Compound, Space group, System, experimental value, Functional, Remark, Theoretical direct band gap [eV]
alpha-GeSe, Pnma, -, "smallest direct gap 1.21 eV (orthorhombic layered, 300 K, photoreflectance)", HSE06@PBE, -, 1.339
orthorhombic ordered SnS₁.₅Se₀.₅, "Pmc2₁, No. 26", "isolated sheet, 2 layers", -, DFT (LDA), -, 0.818
ZnSe, -, -, band gap 2.7 eV (bulk), HSE06@PBE, -, 2.302
trigonal ordered Cd₀.₅Hg₀.₅S₀.₅Se₀.₅, "P3m1, No. 156", "(112̄0)-oriented surface, 6.3 Å film", -, hybrid DFT (HSE06), -, 2.439
monoclinic SnMoO₅, "P2₁/m, No. 11", -, -, HSE06@PBE, -, 4.555
CaPbTe2, -, "(11-20) film, about 9 Å thick ({110} on the underlying cubic axes)", -, DFT-PBEsol, -, 1.677
monoclinic ordered NbAs₀.₇₅P₀.₂₅, "Cm, No. 8", "(010)-oriented surface, 3.4 Å film", -, DFT (r2SCAN), doubtful: the gap is so narrow that the bands may be crossed or inverted, 0.114
ilmenite-type CdTiO₃, -, "(101̄1)-oriented surface, 8.7 Å film", "CdTiO3 (R-3): band gap 4.0 eV (film, 151.04 nm, UV-Vis transmission)", revPBE, -, 2.834